Simulation summary

trigonal Be3Hg3S4Se2 (space group P3m1) by DFT-HSE06 => E_form -0.51 eV per atom
orthorhombic Sr2BeSb2 (space group Cmc21) by PET-OMat-S (machine-learned potential) => E_form -0.68 eV per atom
HgInAsSe (space group R3m) by DFT (LDA) => E_form -0.23 eV per atom
La2IrAg (space group P21/m) by DFT-r2SCAN => E_form -0.62 eV per atom
IrGe (space group P63/mmc) by DFT-r2SCAN => E_form -0.30 eV per atom [measured: IrGe (Pnma): formation enthalpy -66.21 kJ/mol, or -0.3431 eV/atom (direct synthesis calorimetry)]
orthorhombic ordered Cd0.2Zn0.8Se0.8Te0.2 (space group Imm2) by DFT (LDA) (remark: doubtful: it includes the strain energy of another functional's geometry) => E_form -0.56 eV per atom
trigonal ordered LiBa0.5Ca0.5Sb (space group P-3m1) by DFT-r2SCAN => E_form -1.14 eV per atom
GaB2P2Sb (space group P3m1) by DFT-r2SCAN => E_form -0.02 eV per atom
orthorhombic Cu2CdVS2Se2 (space group Fmm2) by SevenNet-l3i5 (machine-learned potential) => E_form -0.46 eV per atom
Sc2OSeF2 (space group R-3m) by MS1 (remark: doubtful: it includes the strain energy of another functional's geometry) => E_form -3.18 eV per atom
Sc2AgGa3 (space group Pmm2) by DFT-r2SCAN => E_form -0.57 eV per atom
cubic Ni4In5Sn3 (space group P-43m) by DFT (LDA) => E_form -0.22 eV per atom
tetragonal Y3Co2Ga (space group P4/mmm) by DFT (LDA) (remark: doubtful: it includes the strain energy of another functional's geometry) => E_form -0.28 eV per atom
tetragonal YRu2Cu2C (space group P4/mmm) by DFT (LDA) (remark: doubtful: it includes the strain energy of another functional's geometry) => E_form -0.06 eV per atom
trigonal CsNa2ScP2O8 (space group P-3m1) by r2SCAN+D3(BJ)-ATM => E_form -2.75 eV per atom
rhombohedral Co3IrGeSi3 (space group R3) by N12 => E_form -0.75 eV per atom
tetragonal ordered Cd0.75Zn0.25Se (space group I-42m) by SevenNet-0 (machine-learned potential) => E_form -0.65 eV per atom
hexagonal AuCuGa2O4 (space group P-6m2) by RPA@r2SCAN => E_form -1.45 eV per atom
fluorite-type Al2Cu (space group Fm-3m) by DFT-r2SCAN => E_form -0.21 eV per atom [measured: Al2Cu (I4/mcm): formation enthalpy -9.75 kcal/mol (298 K)]
WRu3C4 (space group R3m) by DFT (LDA) (remark: doubtful: it relaxed to a cell whose proportions differ from the given one's by over 8%) => E_form 0.52 eV per atom
rhombohedral MnRu2Al (space group R-3m) by AM05 (remark: doubtful: it includes the strain energy of another functional's geometry) => E_form -0.34 eV per atom
monoclinic CaTeF6 (space group C2/m) by DFT-HSE06 => E_form -2.80 eV per atom
cubic PtGeSi (space group F-43m) by DFT-HSE06 => E_form -0.01 eV per atom
tetragonal B2CS (space group I-42d) by DFT-r2SCAN => E_form -0.26 eV per atom
monoclinic FeAuBi3 (space group P21/m) by DFT-HSE06 => E_form 0.11 eV per atom
Na2Mg2PAs (space group P4mm) by vdW-DF3-opt2 (remark: doubtful: it includes the strain energy of another functional's geometry) => E_form -0.65 eV per atom
orthorhombic ZrMoGe4 (space group Cmmm) by DFT-HSE06 (remark: doubtful: it includes the strain energy of another functional's geometry) => E_form -0.22 eV per atom
trigonal SrMgPd2Zn2 (space group P-3m1) by DFT-r2SCAN => E_form -0.55 eV per atom
tetragonal LaZnSn2Si (space group I4mm) by DFT-PBEsol => E_form -0.30 eV per atom
monoclinic Sr2SiS4 (space group P21/m) by DFT-PBEsol => E_form -1.64 eV per atom
trigonal Ti2Sn3S10 (space group P-3m1) by rVV10 => E_form -0.84 eV per atom
triclinic Lu5ScTaO12 (space group P1) by MACE-MPA-0 (machine-learned potential) => E_form -3.62 eV per atom